{"compound": "Ba3Pb2O3", "space_group": "I4/mmm", "method": "r2SCAN+rVV10", "bulk elastic modulus [GPa]": 58}
{"compound": "BeAl2SiP4", "space_group": "I-42m", "method": "r²SCAN", "electronic contribution to the dielectric constant from r2SCAN": 7.98}
{"compound": "Cu3 Li1 O8 P4 Y8", "space_group": "P3̄m1, No. 164", "method": "r²SCAN", "ΔEf [eV atom⁻¹]": -2.61}
{"compound": "LiIr", "space_group": "P-6m2", "method": "r2SCAN+rVV10", "volume per atom [Å³ per atom]": 13.1, "measured": "volume = 13.36 Å³/atom (diffraction)"}
{"compound": "Hf2CCl2", "space_group": "R-3m", "method": "rev-vdW-DF2", "ΔEf [eV atom⁻¹]": -1.60}
{"compound": "Ge1 Mn1 Zr1", "space_group": "Pnma, No. 62", "method": "r²SCAN", "ΔEf [eV atom⁻¹]": -0.71}
{"compound": "Co1 Ir2 Mo1 (010) surface", "space_group": "Cmcm, No. 63", "method": "RPBE", "RPBE ΔE_ads(*H) [eV]": -0.57, "RPBE-calculated adsorption energy E_ads for OH [eV]": -0.11, "energy of adsorption of H minus that of OH using the Hammer–Hansen–Nørskov revised PBE (RPBE) functional [eV]": -0.46}
{"compound": "Ge3Se5", "space_group": "Pmmn", "method": "r²SCAN", "volume per atom [Å³ per atom]": 26.1}
{"compound": "MgTiO2", "space_group": "P63/mmc", "system": "(0001) surface", "method": "r²SCAN", "surface energy σ [J m-2]": 2.18}
{"compound": "As2 Ca15 Mg6 S12 Sb4", "space_group": "P3, No. 143", "method": "r2SCAN+rVV10", "ΔEf [eV atom⁻¹]": -1.77}
{"compound": "Bi7 O24 Te2 W2 Y1", "space_group": "P1, No. 1", "system": "V_{O}⁰ defect, oxygen chemical potential at its upper limit", "method": "r2SCAN+U", "formation energy E_f [eV]": 1.46}
{"compound": "B4 Co3 Ir1", "space_group": "Pm, No. 6", "method": "r²SCAN", "remark": "the magnetic order is undecided", "maximum on-site magnetic moment [μ_B]": 0.53, "magnetisation μ0M [T]": 0.00, "magnitude of the spin polarisation P at the Fermi energy [%]": 0.00, "energy of the lowest non-ferromagnetic order relative to the ferromagnetic state [meV per magnetic atom]": -5}
{"compound": "O8 Tc2 Tl1", "space_group": "P1̄, No. 2", "method": "G0W0@r2SCAN", "calculated electronic energy gap Eg in the G0W0 approximation [eV]": 3.83}
{"compound": "Cu1 Pt1", "space_group": "P6̄m2, No. 187", "method": "r²SCAN", "crystallographic density Dx [g/cm^3]": 15.72, "energy relative to the most stable decomposition products [meV/atom]": 23, "cohesive energy (E_coh) [eV atom⁻¹]": 4.95, "electronic DOS g(EF) [per eV per atom]": 0.39, "measured": "Cu1 Pt1 (hongshiite, R-3m): density = 15.63 g/cm³"}
{"compound": "chopinite Mg3(PO4)2", "space_group": "P21/c", "method": "r²SCAN", "bulk elastic modulus [GPa]": 93, "measured": "bulk modulus = 81.6 GPa (chopinite (Mg-sarcopside), Mg3(PO4)2-II, powder, 300 K, synchrotron energy-dispersive XRD)"}
{"compound": "Bi1 Na1 O24 P6 Sn3", "space_group": "R3, No. 146", "method": "r2SCAN+rVV10", "modulus of rigidity [GPa]": 43, "modulus of elasticity [GPa]": 107}